Calculated properties

- cubic MgO$_{2}$: LDA (remark: without LO-TO splitting) highest zone-center phonon 930 cm-1
- Sc2SSeH2 [P-3m1]: MACE-MPA-0+D3(BJ) (machine-learned potential) (remark: without LO-TO splitting) highest zone-center phonon 1002 cm-1
- ScAl$_{2}$N$_{3}$ [Imm2, No. 44]: PET-OMAD-S (machine-learned potential) (remark: without LO-TO splitting) highest zone-center phonon 674 cm-1
- wurtzite ZnO [P6$_{3}$mc, No. 186], shear strain of +4.5% between the [1$\bar{1}$00] and [11$\bar{2}$0] directions: BLYP (remark: without LO-TO splitting) highest zone-center phonon 514 cm-1 [measured: ZnO (P63mc): highest zone-centre phonon 552 cm⁻¹ (the silent B1 mode, at 10 K, by inelastic neutron scattering, on a single crystal)]
- TlCdRhCl6 [P312], +0.5% biaxial strain in the (10-10) plane: r2SCAN (remark: without LO-TO splitting) highest zone-center phonon 308 cm-1
- SrCaI4 [Cmmm]: r2SCAN (remark: without LO-TO splitting) highest zone-center phonon 172 cm-1
- BaNi$_{3}$ [R$\bar{3}$m, No. 166], -1% [0001] uniaxial strain: PBEsol (remark: without LO-TO splitting) highest zone-center phonon 272 cm-1
- Ni$_{6}$Ga$_{4}$AlIn [I4/mmm, No. 139]: PBEsol (remark: without LO-TO splitting) highest zone-center phonon 267 cm-1
- ScZrCdZn [P4mm, No. 99]: MACE-MPA-0 (machine-learned potential) (remark: without LO-TO splitting) highest zone-center phonon 180 cm-1
- RuSn$_{2}$ [I4/mcm, No. 140], biaxially strained by -0.8% in the (100) plane: r2SCAN (remark: without LO-TO splitting) highest zone-center phonon 236 cm-1
- BaNiZnAl$_{2}$ [I4mm, No. 107]: HSE06 (remark: without LO-TO splitting) highest zone-center phonon 272 cm-1
- Sn$_{2}$GeSi$_{9}$ [P3m1, No. 156]: LDA (remark: without LO-TO splitting) highest zone-center phonon 480 cm-1